Computed values

* LaY2ScO6 (space group R3): SevenNet-l3i5+D3(BJ) (machine-learned potential) C44 56.78 GPa, highest Gamma-point phonon wavenumber of the calculated cell 609.0 cm⁻¹, mixing enthalpy with respect to R3 Y3ScO6 and R3 La3ScO6 -8.383 meV atom⁻¹, VRH Poisson's ratio 0.306, isotropic aggregate VP 6.284 km/s, aggregate shear-wave velocity VS 3.321 km/s
* MgGeN2 (space group P3m1), (11-20) slab, 9.6 Å thick: HSE calculated VBM–CBM gap 1.97 eV [measured: MgGeN2 (Pna21): band gap 4.28 eV (film, optical transmittance)]